LiSr$_{2}$AgSb$_{2}$ (P-6m2, #187); DFT (r2SCAN); V/N: 28.4 Å³/atom
RbNaZnSe2 (I-4m2); mBEEF; V/N: 27.6 Å³/atom
Ba$_{3}$Pb$_{2}$SnS$_{6}$ (C2, #5); hybrid DFT (HSE06); V/N: 30.0 Å³/atom
CsMg$_{4}$P$_{3}$ (P4/mmm, #123); DFT (LDA); V/N: 23.9 Å³/atom
BrCl (Cmcm); DFT (LDA); V/N: 25.6 Å³/atom
TiHg$_{2}$Cu$_{3}$ (P-3m1, #164); DFT (r2SCAN); V/N: 15.3 Å³/atom
YAgNi (Imma, #74); DFT (PBEsol); V/N: 17.6 Å³/atom
WSSe (P-3m1, #164), under biaxial strain of -1.6% in the (0001) plane; GFN1-xTB (tight binding); V/N: 17.5 Å³/atom
Rh5Zn (P4/mmm); PET-OMat-S (machine-learned potential); V/N: 14.0 Å³/atom
PtAg$_{5}$ (P-62m, #189); DFT (r2SCAN); V/N: 16.9 Å³/atom
MnRh$_{2}$Ga (Fm-3m, #225); DFT (PBEsol); V/N: 13.3 Å³/atom
Ca4H6BrCl (C2/m); DFT (PBEsol) (remark: doubtful: it relaxed to a cell whose proportions differ from the given one's by over 8%); V/N: 14.0 Å³/atom
ordered Zr$_{0.25}$Ti$_{0.75}$C (I4/mmm, #139); DFT (r2SCAN); V/N: 10.9 Å³/atom
Ti$_{3}$C$_{2}$As (P6$_{3}$/mmc, #194); DFT (PBEsol); V/N: 11.9 Å³/atom
chalcopyrite magnesium silicon arsenide (I-42d, #122); vdW-DF3-opt2; V/N: 23.8 Å³/atom
PoCl (C2/m), +2.25% biaxial strain in the (001) plane; DFT (LDA) (remark: doubtful: it relaxed to a cell whose proportions differ from the given one's by over 8%); V/N: 28.6 Å³/atom
ordered Sc$_{0.5}$Al$_{0.5}$N (P4/mmm, #123), at p = 4.5 GPa; PET-OMat-S (machine-learned potential); V/N: 10.0 Å³/atom
L12 ZrPt$_{3}$; MS-B86bl; V/N: 16.0 Å³/atom [measured: volume = 15.88 Å³/atom (diffraction)]
MgB$_{2}$GeN$_{4}$ (I-42m, #121), uniaxial strain ε = -1.2% along [100]; DFT (r2SCAN); V/N: 8.4 Å³/atom
YHfSb (I4/mmm, #139); DFT (PBEsol); V/N: 24.1 Å³/atom
YZn5 (P6/mmm); DFT (PBEsol); V/N: 16.2 Å³/atom [measured: volume = 17.00 Å³/atom (diffraction)]
Nb$_{2}$Mo$_{2}$V$_{3}$CrC$_{4}$ (I4mm, #107); hybrid DFT (HSE06); V/N: 11.4 Å³/atom
beta′-molybdic oxide (P2$_{1}$/c, #14); DFT (PBEsol); V/N: 13.6 Å³/atom [measured: volume = 13.18 Å³/atom (diffraction)]
PdCu$_{3}$ (P6$_{3}$/mmc, #194); DFT (LDA); V/N: 11.8 Å³/atom [measured: PdCu3 (P4/mmm): volume = 12.50 Å³/atom (diffraction)]
rhombohedral LuInC3N6 (#161); DFT (PBEsol); V/N: 14.6 Å³/atom
ZrTi$_{2}$Ag$_{3}$Zn$_{3}$In$_{3}$ (Cmm2, #35); SOGGA; V/N: 17.2 Å³/atom
ZrCo$_{2}$Ge (Immm, #71); PET-OMat-S (machine-learned potential); V/N: 14.0 Å³/atom
LiO (dilithium peroxide) (P4$_{2}$/mnm, #136), uniaxial strain ε = +1.6% along [100]; DFT (PBEsol); V/N: 9.6 Å³/atom [measured: unstrained LiO (P63/mmc): volume = 8.47 Å³/atom (diffraction)]
diindium pentatelluride(I); BEEF-vdW; V/N: 39.0 Å³/atom [measured: In2Te5 (C2/c): volume = 35.19 Å³/atom (diffraction)]
MgAu$_{2}$O$_{4}$ (I4$_{1}$/a, #88); DFT (PBEsol); V/N: 11.7 Å³/atom
Zr$_{4}$CSb$_{2}$P (P-3m1, #164); DFT (PBEsol); V/N: 19.0 Å³/atom
La$_{2}$Al$_{2}$TeSe$_{3}$ (Pm, #6); hybrid DFT (HSE06); V/N: 25.5 Å³/atom